NbMoSe5 (P21/m)
functional: rev-vdW-DF2
cell volume per atom: 21.6 Å³ per atom

CsCl-type RhMn
functional: rSCAN
cell volume per atom: 13.8 Å³ per atom
observed: volume 14.10 Å³/atom (diffraction)

Sr3IrC3P2N (No. 6)
functional: PBEsol
cell volume per atom: 20.5 Å³ per atom

Ba4GeBr10 (No. 87)
functional: PET-OMat-S (machine-learned potential)
cell volume per atom: 37.2 Å³ per atom

TaW2Mo13 (P4/mmm)
functional: PBEsol
cell volume per atom: 15.5 Å³ per atom

Nb8Cr (I4/mmm)
functional: GFN1-xTB (tight binding)
cell volume per atom: 18.0 Å³ per atom

carbonyl sulfide (No. 160)
functional: PET-OMat-S+D3(BJ) (machine-learned potential)
cell volume per atom: 21.3 Å³ per atom

TiPt3SiGe (No. 187)
functional: PBEsol
cell volume per atom: 14.8 Å³ per atom

FeCoGa (No. 156)
functional: PET-OMat-S (machine-learned potential)
cell volume per atom: 11.8 Å³ per atom

AuAg8 (No. 139), under biaxial strain of +1.5% in the (001) plane
functional: r2SCAN
cell volume per atom: 17.5 Å³ per atom

CaMg2S3 (No. 12)
functional: r2SCAN
cell volume per atom: 19.4 Å³ per atom

Ga7AsSb6 (No. 119)
functional: r2SCAN
cell volume per atom: 27.9 Å³ per atom

Ga3In4BN8 (No. 156)
functional: PBEsol
cell volume per atom: 12.7 Å³ per atom

Mg3BN3 (P4/mmm), -0.75% biaxial strain in the (100) plane
functional: LDA
cell volume per atom: 10.2 Å³ per atom
observed: unstrained Mg3BN3 (P63/mmc): volume 12.46 Å³/atom (diffraction)

CaO2 (Pna21)
functional: PBEsol
cell volume per atom: 12.3 Å³ per atom

SrAg6As2 (No. 123), under an applied pressure of 12 GPa
functional: PET-MAD-S 1.6 (machine-learned potential)
cell volume per atom: 17.6 Å³ per atom

C9H5N (No. 2), under an applied pressure of 1 GPa
functional: r2SCAN+D3(BJ)
cell volume per atom: 10.0 Å³ per atom
observed: C9H5N (P-1) at ambient pressure: volume 11.28 Å³/atom (120 K, diffraction)

C8H9BrN2O3 (P-1)
functional: rVV10
cell volume per atom: 10.5 Å³ per atom
observed: volume 10.96 Å³/atom (298 K, diffraction)

C10H8BCl2N2 (No. 2), under an applied pressure of 2 GPa
functional: r2SCAN+D3(BJ)
remark: doubtful: the cell isn't fully relaxed
cell volume per atom: 9.7 Å³ per atom
observed: C10H8BCl2N2 (P-1) at ambient pressure: volume 11.18 Å³/atom (100 K, diffraction)

Ga3Al5N7P (No. 156)
functional: MS1
cell volume per atom: 11.7 Å³ per atom

alpha-nitrogen (N), uniaxial strain ∥ [110]: -3.6%
functional: PET-OMat-S+D3(BJ) (machine-learned potential)
cell volume per atom: 20.4 Å³ per atom

NaTiPO5 (No. 15)
functional: r2SCAN
cell volume per atom: 11.2 Å³ per atom

tetragonal rutile vanadium dioxide, uniaxial strain ∥ [110]: +0.75%
functional: PBEsol
cell volume per atom: 9.7 Å³ per atom
observed: unstrained VO2 (P42/mnm): volume 9.77 Å³/atom (diffraction)

Ti2CuAl2 (No. 107), under biaxial strain of +1% in the (001) plane
functional: EAM (force field)
cell volume per atom: 16.3 Å³ per atom

Ag3CuCl8 (No. 166)
functional: PET-MAD-S 1.6 (machine-learned potential)
cell volume per atom: 21.2 Å³ per atom

Ni5CuP (No. 123)
functional: r2SCAN
cell volume per atom: 11.1 Å³ per atom

MnNi2 (Pnma)
functional: MACE-MPA-0 (machine-learned potential)
cell volume per atom: 11.7 Å³ per atom

Hf3PN (No. 63)
functional: r2SCAN
cell volume per atom: 15.4 Å³ per atom

ordered Rb0.5K0.5ClF6 (No. 148), under biaxial strain of +2% in the (11-20) plane
functional: PET-OMat-S (machine-learned potential)
cell volume per atom: 16.4 Å³ per atom

MnIrCoSn (F-43m), -2% uniaxial strain along [110]
functional: PBEsol
cell volume per atom: 14.2 Å³ per atom

Pb2HgSTe2 (No. 139)
functional: SevenNet-0 (machine-learned potential)
cell volume per atom: 32.8 Å³ per atom

MgMnO2 (No. 11)
functional: PBEsol
cell volume per atom: 9.9 Å³ per atom